When HfMoGe [Pnma] (under biaxial strain of +1% in the (010) plane) is calculated with SevenNet-0 (machine-learned potential), the wavenumber of the lowest-lying optical phonon at the Brillouin zone centre (negative if imaginary) is 57.13 1/cm. We ran DFT-LDA on Mg2SeTe [R3m] and found that its computed band-gap energy is 1.54 eV. We ran DFT (PBEsol) on In3BAs3Sb [Pmm2] and found that its polycrystalline shear wave velocity is 2.031 km s⁻¹ and its elastic-constant Debye temperature T_D is 231.2 K. We ran vdW-DF2 on Ti3W5 [Im-3m] (remark: without LO-TO splitting) and found that its highest optical phonon frequency at Γ is 261 1/cm. When MoRu [Pmma] (using the MoPt cell parameters) is calculated with DFT (PBEsol), the nearest-neighbor distance averaged over all atoms is 2.716 Å and the average distance from the Ru site to its 12 nearest neighbors is 2.764 Å. When TiTaSi4 [F222] is calculated with HSE06 hybrid DFT, the DOS within ~0.2 eV of E_F is 0.204 states/eV per atom. When Ru [Cmcm] is calculated with HSE06 hybrid DFT, the computed band-gap energy is 0.00 eV. Measurements on Ru (P63/mmc) find a band gap of 0 eV (a metal, no gap). When IrZnGa [P-62m] is calculated with r2SCAN meta-GGA, the a is 7.111 Å, the c-axis length is 2.991 Å, the theoretical density is 12.45 g cm⁻³ and the nearest-neighbor distance averaged over all atoms is 2.583 Å. We ran DFT (PBEsol) on In2GaAlN4 [P3m1] (on the lattice of Sc2GaAlN4) and found that its computed band-gap energy is 0.68 eV. We ran DFT-LDA on Cd2MnI2Cl4 [C2/m] (remark: doubtful) and found that its hole effective mass m_h* harmonically averaged over directions is 1.241 m_0. When SrSiO3 (strontium metasilicate) [P212121] is calculated with DFT-LDA (remark: doubtful: it includes the strain energy of another functional's geometry), the formation energy is -3.33 eV atom⁻¹. As measured, SrSiO3 (C2/c) has a formation enthalpy of -390.4 kcal/mol (298 K). We ran r2SCAN meta-GGA on Ag2SbAlS4 [I-4] and found that its electron effective mass m* is 0.76 m_0.